Within r²SCAN, a Cs2PdI6(100) slab [I4/mmm] (slab thickness = 13.3 Å) is found to have a calculated bandgap of 0.72 eV.
Within HSE06@PBE, a two-dimensional structure of MoSe2 is found to have a calculated bandgap of 2.07 eV.
In4PAs3 [Pm] was studied in GGA-PBEsol, where its calculated bandgap equals 0.00 eV.
Cs2PbGeI6 [Pmc21] was studied in PBE0@PBE, where its calculated bandgap equals 3.48 eV.
Within HSE03, VWO5 [Pm] is found to have a calculated bandgap of 0.00 eV.
Within PBEsol+D3(BJ), 2H-PbI2 is found to have a calculated bandgap of 2.04 eV. In the lab, it shows a band gap of 2.53 eV (2H).
Within HSE, a two-dimensional structure of In2SeS [P-3m1] (3L) is found to have a calculated bandgap of 1.80 eV.
ZnCd3O4 [Pm-3m] was studied in PBE+D3(BJ), where its calculated bandgap equals 0.00 eV. Experiment gives ZnCd3O4 (alloy, Fm-3m) an optical gap of 2.8 eV.
A two-dimensional structure of BiInSe2Te [R3m] (2L) was studied in HSE, where its calculated bandgap equals 0.82 eV.
CoAlO3 [R-3] was studied in DFT-LDA, where its calculated bandgap equals 1.18 eV.
AlZn3 [P63/mmc] was studied in DFT-LDA, where its calculated bandgap equals 0.00 eV.
Within PBE0@PBE, Sb2Se3 [Pnma] is found to have a calculated bandgap of 1.82 eV. When it is measured, the band gap is 1.2 eV (orthorhombic, 0 K, approximate).
a LuIn3(111) slab [Pm-3m] (slab thickness = 5.2 Å) was studied in SCAN, where its calculated bandgap equals 0.00 eV. As measured, bulk LuIn3 (AuCu3 type, Pm-3m) has a band gap of 0 eV (a metal, no gap).
Within DFT-LDA, Al2GeSiO7 [Cm] is found to have a calculated bandgap of 3.78 eV.
Within GGA-PBE, a NiRhCuAl(110) slab [Pmm2] (slab thickness = 6.4 Å) is found to have a calculated bandgap of 0.00 eV.
a SiTiN2(11-20) slab [R-3m] (slab thickness = 4.2 Å) was studied in GGA-PBEsol, where its calculated bandgap equals 0.00 eV.